First-principles data

LDA (VWN) run on VMgPCl [P4/mmm, #123], (001) biaxial strain, ε = -1.5% finished: maximum site-projected spin moment = 2.392 μ_B
PBEsol run on MnPtSb [F-43m] finished: mean atomic volume = 19.3 Å³/atom [experiment: volume 19.81 Å³/atom (diffraction)]